| Compound | Space group | Case | experiment | Functional | Remark | Atomic volume [A^3/atom] |
|---|---|---|---|---|---|---|
| TaIrGe | P-42m | - | - | PET-OMat-S (machine-learned potential) | - | 18.7 |
| tetragonal Zn₃Pt₁₂Cr | P4/mmm, #123 | -1.5% equibiaxial strain in (001) | - | PET-OMat-S (machine-learned potential) | - | 14.8 |
| CaFeOTe | P21/m | +1% biaxial strain in the (001) plane | - | DFT-r2SCAN | - | 20.9 |
| orthorhombic Ga₇N₃As₃Sb | Imm2, #44 | - | - | DFT-r2SCAN | - | 18.0 |
| monoclinic Ga₇P₆Sb | Cm, #8 | - | - | PET-OMAD-S (machine-learned potential) | - | 21.1 |
| Ag5Cu2Au | Amm2 | - | - | EAM (force field) | doubtful: it relaxed to a cell whose proportions differ from the given one's by over 8% | 16.0 |
| Cs2TaBr6 | Fm-3m | - | - | DFT (LDA) | - | 30.8 |
| rhombohedral LuClAt₂ | R3m, #160 | - | - | HSE06+D3 | - | 36.0 |
| monoclinic CuGe₂Sb₃ | Cc, #9 | at 1 GPa | - | DFT-r2SCAN | - | 27.3 |
| cubic perovskite SRO | - | - | SrRuO3 (Pnma): volume = 12.08 Å³/atom (diffraction) | MACE-MPA-0 (machine-learned potential) | - | 12.6 |
| monoclinic AgCa₂SbS₄ | P2/m, #10 | - | - | DFT-r2SCAN | - | 22.4 |
| monoclinic Bi₂Sb₄SeTe₈ | Cm, #8 | - | - | MACE-MPA-0+D3(BJ) (machine-learned potential) | - | 31.8 |
| orthorhombic Mg₂SnO₄ (magnesium orthostannate) | Cmc2₁, #36 | - | - | DFT-HSE06 | - | 10.7 |
| orthorhombic Ga₄InP₂As₃ | Imm2, #44 | -3% [010] uniaxial strain | - | DFT-PBEsol | - | 22.2 |
| Ni2CuIn | Fm-3m | - | - | DFT-r2SCAN | - | 12.9 |
| monoclinic AgCuGeS₃ | Cm, #8 | -0.75% equibiaxial strain in (001) | - | SevenNet-l3i5 (machine-learned potential) | - | 20.6 |
| tetragonal Ag₃Mg₂Ba | P4/mmm, #123 | - | - | DFT-PBEsol | - | 21.6 |
| cubic Bi₂SnCd | Fm3̄m, #225 | - | - | DFT (LDA) | - | 26.9 |
| monoclinic C₆H₆N₂O₄S | Cc, #9 | - | volume = 10.65 Å³/atom (291 K, diffraction) | SevenNet-0+D3(BJ) (machine-learned potential) | - | 10.3 |
| BaCaIrZn6 | P3m1 | - | - | DFT-PBEsol | - | 19.0 |
| tetragonal Rh₂ScLuTe₂ | P4̄m2, #115 | - | - | SCAN+rVV10 | - | 20.7 |
| alpha-cristobalite silica | - | - | volume = 14.40 Å³/atom (338 K, diffraction) | DFT-r2SCAN | - | 14.3 |
| PrLi2In | Fm-3m | - | - | SevenNet-l3i5 (machine-learned potential) | - | 21.8 |
| tetragonal Cd₂Zn₂S₃Se | P4/mmm, #123 | - | - | DFT-r2SCAN | - | 19.1 |
| cubic In₂Pd | Fm3̄m, #225 | - | - | DFT-PBEsol | - | 21.4 |
| monoclinic HgGeSe | C2/m, #12 | - | - | DFT-PBEsol | - | 25.9 |
| orthorhombic PbGe₃C | Imm2, #44 | - | - | DFT-PBEsol | - | 19.3 |
| tetragonal Tl₂La₄O | I4/mmm, #139 | - | - | mBEEF | - | 29.7 |
| tetragonal Ag₃Ir₄W | I4/mmm, #139 | - | - | DFT-HSE06 | - | 15.3 |
| monoclinic RuYCa₂O₆ | C2/m, #12 | - | - | DFT-HSE06 | not the ground state | 12.8 |
| monoclinic ZnHg₂Cd₂Se₃S₂ | Cm, #8 | +1% equibiaxial strain in (100) | - | PET-OMat-S (machine-learned potential) | - | 27.6 |
| Mg4Se3S | P-43m | - | - | SevenNet-0 (machine-learned potential) | - | 26.0 |